Cs<sub>4</sub>AgI<sub>3</sub> (space group Cmmm, No. 65) / AM05 / V/N: 59 A^3/atom
MgHg<sub>2</sub>Zn<sub>3</sub>S<sub>6</sub> (space group Cm, No. 8) / TASK / calculated bandgap energy: 2.3 eV
TaIr (space group Pnma, No. 62) / r2SCAN / electronic DOS in a window of about ±0.2 eV centered on the Fermi energy: 0.412 states/eV per atom
Ca<sub>3</sub>WO<sub>6</sub> (space group P2<sub>1</sub>/c, No. 14), +2.4% isotropic strain within the (100) plane / HSEsol+SOC (remark: without LO-TO splitting) / top zone-centre optical mode: 824 cm^-1; vs measured: unstrained Ca3WO6 (P21/c): highest zone-centre phonon 810 cm⁻¹ (polycrystal, Raman)
YRu2In2C (space group P4/mmm) / optPBE-vdW / electronic DOS in a window of about ±0.2 eV centered on the Fermi energy: 0.564 states/eV per atom
CsRb2MgBr5 (space group Immm) / r2SCAN / length of lattice vector a: 5.282 Å / b-axis length: 7.940 Å / lattice constant c: 16.02 Å / theoretical density: 3.596 g/cc / mean nearest-neighbor separation: 2.969 Å
Cs3Ta2BiO9 (space group P-3m1) / MACE-MPA-0 (machine-learned potential) / elastic constant C<sub>44</sub>: 53.78 GPa / Poisson's ratio (Hill): 0.102 / longitudinal sound velocity v<sub>l</sub> (polycrystalline): 4.085 km s⁻¹ / v<sub>t</sub> (polycrystal): 2.720 km s⁻¹ / θ<sub>D</sub> from elastic constants: 351.6 K
RbMgP (space group P4/nmm, No. 129) / PBEsol / effective mass of electrons: 0.18 mₑ